gamma′-Ni3Al
functional: LDA+SOC
mean density of states in a window of roughly ±0.2 eV centred on EF: 1.099 states/eV per atom
maximum site-projected spin moment: 0.163 Bohr magnetons
largest magnitude of the atomic orbital moment μL: 0.012 Bohr magnetons
lab value: ordered moment 0.075 μB (cubic Cu3Au type (L1_2), for Ni, magnetisation)

YRu2Cd3 (#191), external pressure of 20 GPa
functional: HISS
computed VBM–CBM gap: 0.00 eV

SiO2 (#9)
functional: GW (G0W0@PBE)
computed lowest direct band-gap energy E_dir: 8.591 eV
lab value: SiO2 (P42/mnm): optical gap 8.75 eV (single crystal, 290 K, optical absorption threshold)

ZrV2CrC4 (R3m)
functional: PBEsol+DMFT
maximum dynamically screened moment of a d shell in the paramagnetic state: 0.908 Bohr magnetons
max. d-shell μ_inst: 2.099 Bohr magnetons
QP mass enhancement: 1.561

BaInCuTe2Se (#36)
functional: PET-OMat-S (machine-learned potential)
formation energy per atom: -0.74 eV/atom

orthorhombic perovskite MgGeO3
functional: LDA
remark: doubtful
hole conductivity effective mass (directional harmonic mean): 1.406 m_e

CH4N2Te (#18)
functional: PET-MAD-S 1.6+D3(BJ) (machine-learned potential)
cell volume per atom: 14.3 Å^3/atom

W2MoSe4Te2 (P3m1)
functional: PBEsol+DMFT
maximum dynamically screened moment of a d shell in the paramagnetic state: 0.000 Bohr magnetons
max. d-shell μ_inst: 1.756 Bohr magnetons

NbC (#187)
functional: HSE06
mean density of states in a window of roughly ±0.2 eV centred on EF: 0.651 states/eV per atom
Fermi velocity averaged over the Fermi surface: 4.337 10⁵ m/s
VRH shear modulus G: 100.5 GPa
Young's modulus (Voigt–Reuss–Hill average): 270.8 GPa
C11: 501.8 GPa
C12: 180.5 GPa
lab value: NbC (Fm-3m): shear modulus 198 GPa (room-temperature experiment of Brown et al. 1966), Young's modulus 580 GPa

Ta3Nb4Fe (#123), spin-restricted
functional: WC
computed VBM–CBM gap: 0.00 eV

Ge3S4Te2 (P3m1)
functional: rev-vdW-DF2
cell volume per atom: 22.2 Å^3/atom

CsRbK2Sr4Bi4 (#107), -0.8% equibiaxial strain in (001)
functional: PET-OMAD-S+D3(BJ) (machine-learned potential)
cell volume per atom: 42.4 Å^3/atom

CoRh (#62)
functional: PBEsol+DMFT
maximum dynamically screened moment of a d shell in the paramagnetic state: 0.876 Bohr magnetons
max. d-shell μ_inst: 1.699 Bohr magnetons
QP mass enhancement: 2.000

AuNi2InSn4 (#164)
functional: MACE-MPA-0 (machine-learned potential)
C44: 33.60 GPa
isotropic Poisson ratio (VRH): 0.323
aggregate compressional wave velocity VP: 3.624 km s⁻¹
transverse sound velocity vt of the polycrystalline aggregate: 1.852 km s⁻¹
Debye temperature from elastic wave velocities: 222.2 K

CaCo2Pb2 (#139)
functional: PET-OMat-S (machine-learned potential)
lowest optical phonon frequency at Γ (imaginary shown as negative): 26.36 cm-1

SrZrFe4Ge4 (#12), FM
functional: PBEsol
lattice constant a: 11.18 angstrom
lattice parameter b: 4.052 angstrom
unit-cell parameter c: 7.642 angstrom
ρ_calc: 7.164 g/cm³
average distance from each atom to its closest neighbor: 2.452 angstrom
lattice parameter β (conventional cell): 111.9 deg

Nb3TeSe5 (#8)
functional: rVV10
cell volume per atom: 23.6 Å^3/atom

WMnPd4 (#123)
functional: PET-OMat-S (machine-learned potential)
remark: not the ground state; without LO-TO splitting
ω_max(Γ): 236 cm-1

HfZrTi2Si8 (Pm), -0.8% biaxial strain in the (100) plane
functional: r2SCAN
mean density of states in a window of roughly ±0.4 eV centred on EF: 0.264 states/eV per atom
strain energy: 1.748 meV per atom
half-trace of the in-plane stress tensor (compression negative): -2.155 GPa

MnPtNi2 (#123)
functional: r2SCAN
remark: doubtful
net magnetic moment μ: 1.35 μB per atom

CsHg2InTe4 (I222)
functional: r2SCAN
transverse sound velocity vt of the polycrystalline aggregate: 1.083 km s⁻¹
Debye temperature from elastic wave velocities: 103.2 K

Cd3SbCl3 (#6)
functional: r2SCAN
K0: 14 GPa

y-Y2Si2O7, +2% (001) biaxial strain, out-of-plane dimension fixed
functional: HSE06
computed lowest direct band-gap energy E_dir: 6.996 eV

BeCo2Si (#123)
functional: HSE12s
Debye temperature from elastic wave velocities: 759.5 K